DFT results

HfNb2CN2 [P-3m1]; PBE; mean density of states in a window of roughly ±0.2 eV centred on EF 0.361 states/eV per atom
InS, nanosheet; PBEsol+D3(BJ)+SOC; conduction band minimum below the vacuum level 3.76 eV
Al4Te2SeS [P3m1]; HSE06@PBE; theoretical bandgap 1.55 eV
Ru2NiGe2Si [P3m1]; r2SCAN (remark: doubtful: it includes the strain energy of another functional's geometry); E_form -0.13 eV per atom
Mg5ZnO6 [C2/m], uniaxial [100] strain of -1.2%; CHGNet 0.3.0 (machine-learned potential); energy difference ΔE with respect to the unstrained lattice 0.722 meV/atom; uniaxial stress σ (positive in tension) -2.026 GPa
PtS2, nanosheet; PBE; theoretical Eg^dir 1.880 eV
Sn2Ge5C [P3m1]; r2SCAN; E_form 0.33 eV per atom
HfSnO4 [Cmmm]; PW91; hole effective mass mh* harmonically averaged over directions 1.753 mₑ
Ti3W3Ru7 [R3m], +1.2% (0001) biaxial strain; PBEsol; a 5.075 Å; cell parameter along the c axis 26.17 Å; mass density 11.97 g cm⁻³; average nearest-neighbor distance 2.578 Å; smallest first-neighbour distance of tungsten 2.638 Å; distance from tungsten to the furthest atom in its first coordination sphere 3.205 Å
LaCuOSe [P4/nmm], +2% (110) biaxial strain; PBE; average volume per atom 18.8 A^3/atom [measured: unstrained LaCuOSe (P4/nmm): volume 18.19 Å³/atom (diffraction)]
orthorhombic ZnGeN2 [Pna21]; HSE06+D3(BJ); theoretical Eg^dir 2.952 eV [measured: band gap 3.2 eV]
Sn3PbS2Se2, nanosheet, -0.75% in-plane biaxial strain; optB88-vdW (remark: doubtful); conduction band minimum below the vacuum level 3.28 eV
CoNi3B2 [Fmm2], uniaxial [001] strain of +1%; PBEsol; mean density of states in a window of roughly ±0.2 eV centred on EF 0.742 states/eV per atom; spin polarisation near the Fermi level -15.01 %; maximum site-projected spin moment 0.517 Bohr magnetons; energy difference ΔE with respect to the unstrained lattice 1.025 meV/atom; uniaxial stress σ (positive in tension) 3.646 GPa
CrNbS2O10 [P4]; SevenNet-0 (machine-learned potential) (remark: without LO-TO splitting); highest Γ-point phonon frequency 1120 1/cm
GaAl2B3As6 [P3m1]; PBEsol (remark: doubtful: the gap is so narrow that the bands may be crossed or inverted); theoretical Eg^dir 0.087 eV
Rb2PtC2 [P-3m1]; PBE; lowest zone-center optical phonon frequency (negative if imaginary) 35.43 1/cm